We ran r2SCAN meta-GGA on Eu3Pt7B2 [R-3m] and found that its volume is 17.0 Å³/atom. In the lab, Eu3Pt7B2 (R-3m) shows a volume of 16.95 Å³/atom (293 K, diffraction).